{"formula": "(11-20) BiKSe2 surface", "sg": "R3m, rhombohedral", "case": "slab thickness = 4.2 Å", "xc": "hybrid DFT (HSE06)", "calculated Eg [eV]": 2.92, "measured": "bulk BiKSe2 (R-3m): band gap 1.09 eV (powder, diffuse reflectance)"}
{"formula": "(100) WV surface", "sg": "P4/nmm, tetragonal", "case": "slab thickness = 9.2 Å", "xc": "DFT (PBEsol)", "surface energy per unit area [J/m2]": 3.74}
{"formula": "Ac2SiBr2", "sg": "P-3m1", "case": "sheet, 2 layers", "xc": "rVV10", "cleavage energy Ecl [J/m2]": 0.28}
{"formula": "CrZrB", "sg": "P4/nmm, tetragonal", "xc": "OFR2", "density of states N(E) averaged over approximately EF ± 0.4 eV [states/eV per atom]": 0.610}
{"formula": "PoSbBr", "sg": "P3m1, trigonal", "xc": "PET-MAD-S 1.6+D3(BJ) (machine-learned potential)", "lowest optical phonon frequency at Γ (imaginary shown as negative) [cm^-1]": 61.89}
{"formula": "Al2GaN3", "sg": "C2/m, monoclinic", "case": "P atom occupying a N lattice site (site 1 of 4), 1/18 substitution", "xc": "DFT (r2SCAN)", "ΔE_sub [eV]": 5.42}
{"formula": "NiWO4", "sg": "P2/c", "xc": "SOGGA", "remark": "not the ground state", "maximum local spin moment [Bohr magnetons]": 1.536, "measured": "ordered moment 2.25 μB (for Ni, by neutron diffraction, on a single crystal)"}
{"formula": "ordered PbSe0.5Te0.5", "sg": "Pm, monoclinic", "case": "Sb atom occupying a Te lattice site (site 2 of 3), 1/6 substitution", "xc": "PET-OMat-S (machine-learned potential)", "ΔE_sub [eV]": 1.31}